DFT results

Task: estimate the r²SCAN+D4 result for H4P2O3 [C2].
Answer: mass density 1.81 g/cm3 and signed distance to the hull of all other phases (positive above) 125 meV atom⁻¹

Q: What does r²SCAN+rVV10 give for tetragonal Mn<sub>4</sub>CrS<sub>5</sub> [No. 82] (remark: the magnetic order is undecided)?
A: The maximum on-site magnetic moment is 4.09 Bohr magnetons and the magnetisation μ<sub>0M</sub> is 0.00 T.

Q: What does r2SCAN give for tetragonal Ag<sub>5</sub>Re<sub>3</sub>O<sub>12</sub> [No. 81] (no spin)?
A: The atomic volume is 17.8 Å3/atom.

Q: What does r²SCANh give for pyrochlore lutetium titanate?
A: The computed smallest valence-to-conduction band separation at the same k-point is 4.10 eV and the mass density is 7.45 g/cm3.
In the lab, it shows a density of 7290 kg/m³.

Q: What does r2SCAN give for β-yttrium disilicate?
A: The atomic volume is 13.0 Å3/atom.
As measured, Y2Si2O7 (C2/m) has a volume of 12.92 Å³/atom (280 K, diffraction).

Task: estimate the HSE06 result for TlY2CoO5 [Immm].
Answer: computed smallest valence-to-conduction band separation at the same k-point 2.33 eV

Q: What does r²SCAN+U give for tetragonal chromium arsenate [No. 113]?
A: The mass density is 5.54 g/cm3.

Task: estimate the r2SCAN result for tetragonal LaMnSiF [No. 129].
Answer: maximum on-site magnetic moment 3.62 Bohr magnetons, magnetisation μ<sub>0M</sub> 0.00 T, unsigned degree of spin polarisation at E<sub>F</sub> 0.0 % and FM stabilisation energy against the most favourable competing order -268 meV per magnetic atom

Task: estimate the r2SCAN result for Li3BeZn2As3 [Imm2].
Answer: mass density 4.40 g/cm3, signed distance to the hull of all other phases (positive above) 26 meV atom⁻¹ and E<sub>coh</sub> per atom 2.82 eV per atom

Q: What does PBE give for B-tantalum pentoxide?
A: The atomic volume is 12.4 Å3/atom.
In experiments on Ta2O5 (Pmmm), the volume is 12.73 Å³/atom (diffraction).

Task: estimate the r2SCAN result for monoclinic Sr<sub>2</sub>ReO<sub>5</sub> [No. 12] (remark: the magnetic order is undecided).
Answer: magnetic moment per atom 0.00 Bohr magnetons per atom

Q: What does r²SCAN+D4 give for monoclinic PHSF<sub>2</sub> [No. 14]?
A: The mass density is 2.08 g/cm3.

Q: What does r2SCAN give for HgGeTeO6 [P312]?
A: The B<sub>0</sub> is 132 GPa.

Q: What does r2SCAN give for tetragonal NaAuCO<sub>3</sub> [No. 140]?
A: The magnetic moment per atom is 0.00 Bohr magnetons per atom.

Task: estimate the r²SCAN+rVV10 result for Li5LaGe2 [R-3m].
Answer: formation energy from the elements -0.47 eV per atom

Q: What does r²SCAN+rVV10 give for CsGa(CN2)2 [I4/mcm]?
A: The mass density is 3.24 g/cm3, the signed distance to the hull of all other phases (positive above) is 50 meV atom⁻¹ and the E<sub>coh</sub> per atom is 5.14 eV per atom.